Task: estimate the DFT-PBE result for Co3NiSi8 (Cmmm) (+1% biaxial strain in the (010) plane).
Answer: longest center-to-vertex distance in the Si coordination polyhedron 2.360 Å and ε⊥ (normal to the (010) plane) -1.183 %

Task: estimate the DFT (r2SCAN) result for Ag4WO4 (No. 139) (remark: doubtful).
Answer: hole effective mass (harmonic mean over directions) 0.351 m₀

Measurements on unstrained TiGa3 (I4/mmm) find a volume of 15.75 Å³/atom (diffraction).
Q: What does DFT-PBEsol give for D022-TiGa3 (I4/mmm) (+1.6% biaxial strain in the (100) plane)?
A: The atomic volume is 15.5 Å³ per atom.

Task: estimate the DFT-PBEsol result for InGa2Sb3 (No. 44) (remark: doubtful: it includes the strain energy of another functional's geometry).
Answer: formation enthalpy -0.09 eV atom⁻¹

As measured, KBe2BO3F2 (R32) has a volume of 11.78 Å³/atom (diffraction).
Q: What does DFT (r2SCAN) give for KBBF (KBe2BO3F2) (R32)?
A: The atomic volume is 11.6 Å³ per atom.

Experimentally, In (I4/mmm) has a volume of 26.02 Å³/atom (diffraction).
Task: estimate the vdW-DF2 result for In (No. 166).
Answer: atomic volume 33.9 Å³ per atom

Task: estimate the DFT (LDA) result for GaBNSb (No. 160) (remark: doubtful).
Answer: density of states within about 0.2 eV of the Fermi energy 0.129 states/eV per atom

Q: What does DFT (r2SCAN) give for an atomically thin sheet of TaWS4 (remark: without LO-TO splitting)?
A: The top zone-centre optical mode is 404 cm^-1.

Task: estimate the DFT (r2SCAN) result for LaBrCl2 (Pm) (+1.5% uniaxial strain along [100]).
Answer: calculated energy band gap 4.16 eV

Task: estimate the WC result for MnWPAs (P3m1) (remark: not the ground state).
Answer: density of states within about 0.2 eV of the Fermi energy 0.569 states/eV per atom, average vF 3.482 10⁵ m/s, spin polarization ratio near the Fermi energy 1.87 % and maximum local spin moment 1.857 μ_B

Task: estimate the PET-OMat-S (machine-learned potential) result for MgY4ScOs2 (No. 166).
Answer: arithmetic mean of the Voigt and Reuss shear moduli 16.65 GPa, Young's modulus (Voigt–Reuss–Hill average) 46.64 GPa, elastic modulus C11 102.7 GPa, elastic modulus C12 66.46 GPa, elastic modulus C13 64.09 GPa and elastic modulus C33 109.3 GPa

Q: What does DFT-PBE give for L11 PdAg?
A: The atomic volume is 16.4 Å³ per atom.

Q: What does rev-vdW-DF2 give for an atomically thin sheet of SnTe2?
A: The E_vac − EF is 5.11 eV.

Task: estimate the DFT-PBE result for HfTi3Si2Ge2 (No. 6) (at p = 3 GPa).
Answer: density of states within about 0.2 eV of the Fermi energy 0.286 states/eV per atom

Task: estimate the rigid-ion Morse (force field) result for rutile SnO2 (P42/mnm) (+3% uniaxial strain along [001]).
Answer: softest optical mode frequency at q = 0 (negative if unstable) 169.2 cm^-1

Task: estimate the MACE-MPA-0 (machine-learned potential) result for fluorite-type CoSi2 (Fm-3m) (-1.5% uniaxial strain along [110]).
Answer: energy relative to the unstrained structure 1.766 meV/atom and uniaxial stress (+ tensile, − compressive) -2.823 GPa

Q: What does DFT-PBEsol give for BaPbHf2O6 (P4/mmm) (+2.25% biaxial strain in the (110) plane, other dimensions held)?
A: The average nearest-neighbor distance is 2.259 Å, the shortest center-to-vertex distance in the Pb coordination polyhedron is 2.922 Å and the longest center-to-vertex distance in the Pb coordination polyhedron is 2.987 Å.

Task: estimate the DFT-PBEsol result for Cu6SnPb (No. 25).
Answer: density of states within about 0.2 eV of the Fermi energy 0.273 states/eV per atom

Q: What does DFT-PBEsol give for W3TaGeSi7 (No. 44)?
A: The ρ is 10.01 g cm⁻³, the average nearest-neighbor distance is 2.617 Å, the unit cell dimension a is 4.570 Å, the lattice constant b is 9.144 Å, the unit cell dimension c is 7.950 Å and the average Ta-site bond length (10 nearest neighbors) is 2.646 Å.

Task: estimate the DFT-PBEsol result for Zn4GeBr4 (No. 215) (remark: without LO-TO splitting).
Answer: top zone-centre optical mode 209 cm^-1

Measurements on NaBr (rock salt, Fm-3m) find a density of 3.202 g/cm³ (300 K, X-ray density).
Q: What does DFT (r2SCAN) give for NaBr (No. 63)?
A: The ρ is 3.056 g cm⁻³, the unit cell dimension a is 4.037 Å, the lattice constant b is 13.20 Å and the unit cell dimension c is 4.198 Å.

Q: What does EAM (force field) give for W3Ag (No. 166)?
A: The atomic volume is 16.6 Å³ per atom.

As measured, NiSi (Pnma) has a = 5.186, b = 3.331, c = 5.625 Å (powder X-ray diffraction, on the paper's own axes) and a density of 5.86 g/cm³ (B31 (MnP type)).
Q: What does DFT-PBE give for MnP-type NiSi (No. 62)?
A: The unit cell dimension a is 5.186 Å, the lattice constant b is 3.356 Å, the unit cell dimension c is 5.619 Å, the ρ is 5.894 g cm⁻³, the average nearest-neighbor distance is 2.287 Å and the shortest center-to-vertex distance in the Si coordination polyhedron is 2.287 Å.

Q: What does DFT (LDA) give for Na2O (No. 62) (under uniaxial strain of +3% in the [100] direction, other dimensions fixed)?
A: The conduction-band effective mass is 0.27 m₀.